DFT results

Zn5TeSe4 (I-4m2, tetragonal) was studied in r2SCANh, where its static k value equals 9. The (02-21) surface of Hf2VIr3 (R-3m) was studied in DFT (r2SCAN), where its vacuum work function equals 4.4 eV. Within strained cells' stresses (r2SCAN+rVV10), Bi2Se2S (Pnma, orthorhombic) is found to have a longitudinal modulus M passed to AMSET of 56 GPa. defect chalcopyrite ZnGa2S4 (temperature: 300, mass of: Zn, mass: 200.6) was studied in Boltzmann equation in r2SCAN, with Zn's mass set to 200.6, where its relative coherence contribution to the lattice thermal conductivity at 300 K (BTE, r2SCAN, one element's mass changed) equals 0.57 %, its four-phonon scattering fraction for heat-carrying modes at 300 K from the Boltzmann transport equation with r2SCAN and an altered atomic mass for one element equals 7.2 %, its phonon MFP at 50% κL accumulation at 300 K from the r2SCAN BTE with the atomic mass of one element modified equals 218.9 nm, its lattice thermal conductivity along the a axis at 300 K from the Boltzmann transport equation in r2SCAN with the atomic mass of one element changed equals 9.28 W m-1 K-1, its b-direction κph at 300 K from the Peierls–Boltzmann equation at the r²SCAN level, with one element assigned a different atomic mass equals 9.28 W m-1 K-1 and its lattice thermal conductivity along the c axis at 300 K (BTE, r2SCAN, one element's mass modified) equals 9.91 W m-1 K-1. Mg4Ag2In5 (P2/m, monoclinic) was studied in r2SCAN, with independent particles, where its optical constant k of the film at 193 nm equals 1.59, its refractive index n of the film at 193 nm equals 0.34 and its thickness giving an optical density (OD) of 3 at a wavelength of 193 nm equals 76 nm. HfZr2Ir3 (Immm, orthorhombic) was studied in DFT (r2SCAN), where its shear modulus of elasticity equals 79 GPa and its Young's modulus equals 210 GPa. Within DFT (r2SCAN), a (11-2) slab of FeCo4Ga (C2/m, monoclinic) is found to have a vacuum work function of 4.7 eV. A (013) slab of Sc3Ni4Ge4 (Immm, orthorhombic) (non-spin-polarized) was studied in r2SCAN+rVV10, where its vacuum work function equals 3.3 eV. Within r2SCAN+rVV10, the (001) surface of InTeS (P21) is found to have an E_vac − E_VBM of 5.1 eV. Within hybrid DFT (HSE06), Ag2O3 (Fdd2) is found to have a largest principal value of the lattice thermal conductivity tensor at 300 K (HSE06, phonon BTE) of 42.55 W m-1 K-1 and a κL enhancement of the isotopically pure crystal over natural abundance at 300 K in HSE06 of 2.2 %. Within DFT (r2SCAN), a (001) slab of ErThCo (P21/m, monoclinic) (non-spin-polarized) is found to have a surface energy γ of 0.7 J/m². Ni2B (I4/mcm, tetragonal) was studied in DFT (r2SCAN), where its V/N equals 9 Å3/atom. Measurements on it find a volume of 8.82 Å³/atom (diffraction). Within AMSET (on r2SCAN's bands), Ca2HfO4 (Pbca, orthorhombic) (wavelength: 193, thickness: 2000, diameter: 50, bias: 3, gap: HSE06, bands: semilocal, electron mobility: 50) (remark: with an input set by hand) is found to have a μh (photodiode) of 2.5 cm²/(V s). Within DFT (r2SCAN), ScInTe3 (R3m, rhombohedral) (carriers: holes, per-atom: 0.1) is found to have a superconducting critical temperature Tc at a hole concentration of 0.1 per atom in r2SCAN of 0.0 K, an anisotropic Tc at a doping of 0.1 holes per atom (r2SCAN) of 0.0 K, a λ (r2SCAN, 0.1 holes/atom) of 0.26 and a r2SCAN logarithmically averaged phonon energy ħω_log at a doping of 0.1 holes per atom of 7.1 meV. α-Al4SiC4 was studied in a calculation of effective masses (r2SCAN on HSE06's structure, without spin-orbit coupling), where its splitting between the spin-up and spin-down conduction band minima equals 0.00 eV, its CB to CB+1 separation ΔE at the CBM k-point equals 0.27 eV, its closest approach in energy of the top valence band to the next lower band around the VBM equals 0.00 eV, its hole effective mass in the lightest direction equals 1.70 mₑ, its mh* along the heaviest direction equals 16.91 mₑ and its depth of the highest opposite-spin valence state below the valence band maximum equals 0.00 eV. Sr2NiSi (R3m, rhombohedral) was studied in Meep, on r2SCAN, where its WGP ER (λ = 365 nm) equals 7.4 dB and its transmission of the wire grid at 365 nm equals 52 %. Within derived from AMSET without the carriers' screening of phonons (r2SCAN's bands fitted to HSE06's, with spin-orbit coupling), and from the phonons' Boltzmann equation (r2SCAN), Sr5Bi2O2 (P4/mmm, tetragonal) is found to have a maximum n-type thermoelectric figure of merit at 900 K (κL scaled from 300 K) of 0.3839. D022 TiAl3 was studied in DFT (r2SCAN), where its root-mean-square band velocity at EF equals 5.45 10⁵ m/s, its plasma energy along the a direction equals 4.54 eV, its ωp,b equals 4.54 eV and its Drude plasma frequency for E ∥ c equals 4.14 eV. Within hybrid DFT (HSE06), SrBAsO5 (P31, trigonal) is found to have a magnetization M of 0.0 μB per atom. A (100) slab of Tb3Au3Ga8 (Immm, orthorhombic) was studied in DFT (r2SCAN), where its surface energy γ equals 1.0 J/m². Within hybrid DFT (HSE06), Cs2Gd4Cu4S9 (C2/m, monoclinic) is found to have a calculated smallest direct band-gap energy Eg,dir of 1.74 eV. Within DFT (r2SCAN), Cs2CuO2 (I4/mmm, tetragonal) is found to have an electric field gradient Vzz at the O site of 1.08 10²¹ V/m², a ηQ(O) of 0.00 and a ¹⁷O QCC of 0.667 MHz. rock salt ScBi was studied in r2SCAN+rVV10, where its V/N equals 27 Å3/atom. Within anisotropic Eliashberg theory in r2SCAN, Zr2B3 (Cmcm, orthorhombic) is found to have an anisotropic Eliashberg Tc (r2SCAN, with any spin-orbit correction) of 0.2 K. Within Boltzmann equation in the hybrid HSE06, Ag2ZnSiTe4 (I-4) (temperature: 300) is found to have a HSE06-BTE ⟨κl⟩ at 300 K of 1.40 W m-1 K-1, a lowest directional lattice thermal conductivity at 300 K from the Boltzmann transport equation with HSE06 of 1.38 W m-1 K-1, a HSE06 Boltzmann-transport lattice thermal conductivity anisotropy (highest/lowest direction) at 300 K of 1.03, a mean relative phonon linewidth at 300 K (BTE, HSE06) of 3.55 % and a coherence fraction κC/κL at 300 K (HSE06, BTE) of 6.21 %. Within r2SCAN+U, LiNiC3O6 (P-31m, trigonal) is found to have a shear modulus of elasticity of 5 GPa and a Young's modulus of 14 GPa. Ni2Se (P4/nmm, tetragonal) was studied in DFT (r2SCAN), where its calculated band gap equals 0.0 eV. Within DFT (r2SCAN), Sr3SiO (Pnma) is found to have a lattice contribution to the thermal conductivity at 300 K, maximized over direction (Boltzmann equation, r2SCAN functional) of 2.74 W m-1 K-1. La6WO12 (R-3) was studied in DFT (r2SCAN), where its V/N equals 16 Å3/atom. CdAlBiTe (Pca21, orthorhombic) was studied in r2SCANh, where its V/N equals 33 Å3/atom. alpha-Sm was studied in Meep, on r2SCAN, where its WGP ER (λ = 365 nm) equals 25.8 dB and its transmission of the wire grid at 365 nm equals 69 %. Within Boltzmann equation in r2SCAN, MgFeTi4O10 (Amm2, orthorhombic) (temperature: 300) is found to have a mean fractional phonon linewidth at T = 300 K from r²SCAN Boltzmann transport calculations of 3.20 % and a ratio of coherence conductivity κc to total lattice thermal conductivity κL at 300 K (BTE with the r2SCAN functional) of 10.70 %.